{"formula": "strontium germanate", "sg": "Pm-3m, No. 221", "xc": "r2SCAN", "volume [Å³/atom]": 11.0, "experiment": "SrGeO3 (C2/c): volume 15.91 Å³/atom (293 K, diffraction)"}
{"formula": "Cs3C8", "sg": "P-6m2, No. 187", "xc": "r2SCAN+rVV10", "net magnetic moment [μB/atom]": 0.00}
{"formula": "YCCl", "sg": "C2/m, No. 12", "xc": "r2SCAN+rVV10", "formation energy [eV/atom]": -1.54}
{"formula": "Mg5ZnO6", "sg": "P-3m1", "xc": "r2SCAN", "theoretical least direct gap [eV]": 4.29}
{"formula": "Co2NiGa3", "sg": "P-3m1, No. 164", "xc": "PBE", "largest atomic moment [μB]": 0.66, "magnetisation [T]": 0.23, "size of the spin polarisation at Fermi level [%]": 25, "lead of parallel spins over the best other order [meV per magnetic atom]": 27}
{"formula": "scrutinyite-type tin dioxide", "xc": "r2SCAN+rVV10", "volume [Å³/atom]": 11.8, "experiment": "SnO2 (P42/mnm): volume 11.97 Å³/atom (diffraction)"}
{"formula": "NaLi3I4", "sg": "Pm-3m, No. 221", "xc": "HSE06", "formation energy [eV/atom]": -1.33}
{"formula": "LaZrSi", "sg": "I4/mmm, No. 139", "xc": "r2SCAN+rVV10", "theoretical band gap [eV]": 0.00}
{"formula": "Ba3MgAl8", "sg": "P4/mmm, No. 123", "xc": "r2SCAN", "net magnetic moment [μB/atom]": 0.09}
{"formula": "magnesium tetrafluoroborate", "sg": "R-3, No. 148", "xc": "r2SCAN", "theoretical band gap [eV]": 9.04}
{"formula": "Zr3Si5 contact to 2.5 × 10²⁰ cm⁻³ doped Si with 1/3 monolayer of Al in atomic plane 1", "xc": "PBE", "work of separation [J/m²]": 2.46}
{"formula": "K4Ca(CN2)3", "sg": "Im-3m", "xc": "a fit to the RPA's screening (on r2SCAN's bands)", "inverse range of the screening [Å⁻¹]": 1.34}
{"formula": "CeTa3", "sg": "Pm-3m, No. 221", "xc": "PBE", "density [g/cm³]": 13.60, "energy above competing phases [meV/atom]": 569, "cohesive energy [eV/atom]": 6.63, "states at Fermi level [per eV per atom]": 1.69}
{"formula": "titanium phosphide", "sg": "Fm-3m, No. 225", "case": "non-spin-polarized", "xc": "r2SCAN", "volume [Å³/atom]": 15.5}
{"formula": "ScTe5", "sg": "Cmcm, No. 63", "xc": "r2SCAN+rVV10", "volume [Å³/atom]": 33.6}
{"formula": "4H-SiC:Al ([Al] = 10^19.2 cm⁻³, growth temperature 1600 °C, anion share 1)", "xc": "VASP (PBEsol with hybrid band edges)", "log10 of the holes per cm³": 16.80, "acceptor level [eV]": 0.354, "log10 of the solubility per cm³": 19.46, "supersaturation [eV]": -0.162}
{"formula": "Nb2SiTe2", "sg": "R3m", "xc": "r2SCAN+rVV10", "density [g/cm³]": 6.93, "energy above competing phases [meV/atom]": 244, "cohesive energy [eV/atom]": 5.09, "states at Fermi level [per eV per atom]": 0.55}
{"formula": "La3SbAs2", "sg": "P-3m1, No. 164", "case": "(01-12)-oriented surface", "xc": "r2SCAN+rVV10", "surface energy [J/m2]": 0.73}
{"formula": "LaNiIn", "sg": "C2/m", "xc": "r2SCAN", "formation energy [eV/atom]": -0.54}
{"formula": "pyrochlore indium germanate", "xc": "r2SCAN", "binding energy of a hydrogen-like donor [meV]": 9.68, "orbital radius of a hydrogen-like donor [Å]": 37.6, "static permittivity that screens a point charge": 19.8}
{"formula": "SrThSc2Si2", "sg": "P4/nmm, No. 129", "xc": "r2SCAN", "volume [Å³/atom]": 25.5}
{"formula": "NC–Si(O)–O–Si–H dimers at +1% strain", "xc": "Quantum ESPRESSO (PBE, equivalent core)", "Si 2p shift of the right atom [eV]": 1.09}
{"formula": "KCuO", "sg": "I4/mmm", "xc": "r2SCAN+rVV10", "density [g/cm³]": 3.43, "energy above competing phases [meV/atom]": -59, "cohesive energy [eV/atom]": 3.73, "experiment": "KCuO (KAgO type, I-4m2): density 3.27 g/cm³ (directly measured density)"}
{"formula": "B1 strontium sulfide", "xc": "the study of doping limits (r2SCAN, against HSE06's band edges)", "p-type doping limit above the valence-band top [eV]": -0.39, "n-type doping limit below the conduction-band bottom [eV]": -1.42}